rVV10 run on C10H6N4O4 in Fmmm, at a pressure of 0.5 GPa finished: atomic volume = 9 Å³/atom [expt.: C10H6N4O4 (Fmmm) at ambient pressure: volume 9.86 Å³/atom (293 K, diffraction)]
HSE06 run on GeMg6O8 in Fm-3m, +1.6% isotropic strain within the (001) plane finished: atomic volume = 10 Å³/atom
vdW-DF-C09 run on anatase (O2Ti) finished: atomic volume = 11 Å³/atom [expt.: volume 11.17 Å³/atom (diffraction)]
r2SCAN run on CoPd5 in R32, -1% biaxial strain in the (0001) plane finished: atomic volume = 14 Å³/atom
r2SCAN run on Bi3O16SbV4 in P2 finished: atomic volume = 13 Å³/atom
LDA run on Bi2SbGaS6 in R3m, at 1.5 GPa finished: atomic volume = 22 Å³/atom
HISS run on Cu9Hg2Ge in P4/mmm finished: atomic volume = 14 Å³/atom
MACE-MPA-0 (machine-learned potential) run on AlCuNb in Imma finished: atomic volume = 15 Å³/atom
PET-OMat-S (machine-learned potential) run on AlAs4In5P2 in P4mm finished: atomic volume = 23 Å³/atom
SCAN+rVV10 run on S8Sn2TaZr in P2/m, +2.4% isotropic strain within the (100) plane finished: atomic volume = 23 Å³/atom
r2SCAN run on monoclinic O3Y2 in C2/m, +4.5% isotropic strain within the (010) plane finished: atomic volume = 15 Å³/atom [expt.: unstrained O3Y2 (Ia-3): volume 15.07 Å³/atom (298 K, diffraction)]
PET-OMat-S (machine-learned potential) run on AsCd6K3P5Rb3 in P31m finished: atomic volume = 30 Å³/atom
r2SCAN+D3(BJ) run on As2S2Se in R3m, -0.5% biaxial strain in the (0001) plane finished: atomic volume = 21 Å³/atom
PBEsol run on GeSU in P4/nmm finished: atomic volume = 19 Å³/atom [expt.: volume 20.11 Å³/atom (diffraction)]
LDA run on In6AlSb7 in R3 finished: atomic volume = 33 Å³/atom
PET-MAD-S 1.6+D3(BJ) (machine-learned potential) run on wurtzite ZnSe in P63mc finished: atomic volume = 22 Å³/atom [expt.: volume 22.39 Å³/atom (diffraction)]